YMoN2 (space group Pnma), (102) surface by DFT-r2SCAN → E_surf 2.0 J m⁻²
Ca3Pd2Sn2 (space group Pbcm) by DFT-r2SCAN → elastic shear modulus 27 GPa, Young's modulus of elasticity 70 GPa
Sn3WO6 (space group C2/c), (010) surface by band alignment in G0W0 (on r²SCAN's bands) (remark: the crystal distorts in a learned potential) → G0W0 ionization potential 5.48 eV, G0W0 electron affinity of the most stable surface 3.30 eV
La7Pd3 (space group P63mc) by DFT-r2SCAN → bulk modulus B 43 GPa
ThMn4Al8 (space group I4/mmm) by DFT-r2SCAN → root-mean-square Fermi speed ⟨v_F²⟩^(1/2) 2.79 10⁵ m/s
UNi2Si2 (space group I4/mmm) by DFT-r2SCAN → V/N 15 Å³/atom [experimental value: volume = 15.01 Å³/atom (diffraction)]
MgInGaTe4 (space group I-4) by DFT-r2SCAN → V/N 34 Å³/atom
AgAl8 (space group I4/mmm), (301) surface by DFT-r2SCAN → workfunction 4.1 eV
AgHg2AlTe4 (space group I-42m) by r²SCAN+rVV10 → magnetic moment 0.0 μB per atom
Sc2In3 (space group P4/m) by DFT-r2SCAN (remark: the magnetic order is undecided) → magnetic moment 0.1 μB per atom
Mg2Cu3Ge (space group P63/mmc) by DFT-r2SCAN → elastic shear modulus 63 GPa, Young's modulus of elasticity 158 GPa
Pr3Si2S8I (space group C2/c) by r²SCAN+rVV10 → ρ 4.24 g/cm^3, energy relative to competing phases -36 meV per atom [experimental value: density = 4.326 g/cm³ (monoclinic, single crystal, calculated from X-ray cell)]
Al4GeO8 (space group C2/m), interstitial phosphorus by the study of a defect (r²SCAN, against HSE06's band edges) → E_form (mid-gap Fermi level, growth conditions favoring the defect) 5.99 eV, ΔEf of the interstitial (EF at mid-gap, μ of the pure element) 4.04 eV
Mg3Co3(AsO4)4 (space group P-1) by r²SCAN+U → maximum atomic magnetic moment μ_max 2.61 μ_B, magnetic polarization J 0.00 T, E(lowest non-FM order) − E(FM) -3 meV per magnetic atom
Y2TiN3 (space group I4/mmm) by DFT-r2SCAN → ρ 5.71 g/cm^3, energy relative to competing phases 186 meV per atom, crystal binding energy relative to isolated atoms 6.32 eV per atom, total density of states (TDOS) at EF 0.26 per eV per atom
V2P3O10 (space group P21/m), neutral vanadium monovacancy by r²SCAN+U → vacancy-induced change in total magnetic moment 3 μ_B